Calculated properties

Calculations on an ultrathin sheet of orthorhombic Sn3CuO4 (Pmm2, orthorhombic) (thickness 1 layer) with DFT-LDA yield a calculated band gap of 0.00 eV.
Experimentally, bulk LaVO4 (monoclinic monazite, P21/c) has a band gap of 3.4 eV (powder, 300 K, diffuse reflectance). Calculations on the (100) surface plane of tetragonal lanthanum vanadate (7.5 Å thick) with WC yield a calculated band gap of 3.12 eV.
Measurements on bulk AlN (zinc blende, F-43m) find a band gap of 5.34 eV (indirect). Calculations on the (110) surface of AlN (F-43m) (20.1 Å film) with GGA-PBE yield a calculated band gap of 2.73 eV.
Calculations on an ultrathin sheet of orthorhombic copper monoselenide (Pmmn, orthorhombic) (N = 4 layers) with r²SCAN+rVV10 yield a calculated band gap of 0.00 eV.
Calculations on the (010) surface plane of monoclinic ordered In0.25Al0.75As (Cm, monoclinic) (10.2 Å thick) with HSE06@PBE yield a calculated band gap of 1.44 eV.
With HSE06 hybrid DFT, we obtain for the (010) surface plane of monoclinic CoIn2Na3O6 (C2/m, monoclinic) (14.1 Å thick) a calculated band gap of 2.90 eV.
With GGA-PBEsol, we obtain for a (10-10)-oriented film of magnesia (≈14 Å thick, Mg → Cd substitution at the outermost Mg sites) a calculated band gap of 1.51 eV.
Calculations on Li2InGaO4 (P-3m1) with GGA-PBE yield a calculated band gap of 2.05 eV.
With HSE06@PBE, we obtain for the (11-20) surface of InAl2P2As (P3m1) (6.0 Å film) a calculated band gap of 1.13 eV.
Calculations on an ultrathin sheet of trigonal ordered InSe0.5S0.5 (P3m1, trigonal) (N = 2 layers) with HSE06@PBE yield a calculated band gap of 1.86 eV.
With GGA-PBE, we obtain for ZrRuN2 (R-3m) a calculated band gap of 0.40 eV.
With HSE06 hybrid DFT, we obtain for triclinic Al6Ga3InSc2P12 (P1, triclinic) a calculated band gap of 2.38 eV.
When In0.5Al0.5N (alloy, wurtzite, P63mc) is measured, the optical gap is 2.56 eV (film, sputtered on sapphire, degenerate n-type 10^20-10^21 cm-3, Burstein-Moss shifted). With HSE06@PBE, we obtain for orthorhombic ordered In0.5Al0.5N (Pna21, orthorhombic) a calculated band gap of 2.73 eV.
In the lab, bulk SnS2 (4-layer polytype, P63mc) shows a band gap of 2.22 eV (optical absorption). Calculations on an ultrathin sheet of 4H-tin(IV) sulfide (N = 4 layers) with HSE06 hybrid DFT yield a calculated band gap of 2.22 eV.
With PBE+D3(BJ), we obtain for SbP (P21) a calculated band gap of 0.00 eV.
Calculations on the (110) surface plane of tetragonal LaNO4 (I41/amd, tetragonal) (5.0 Å thick) with PBE0@PBE yield a calculated band gap of 5.65 eV.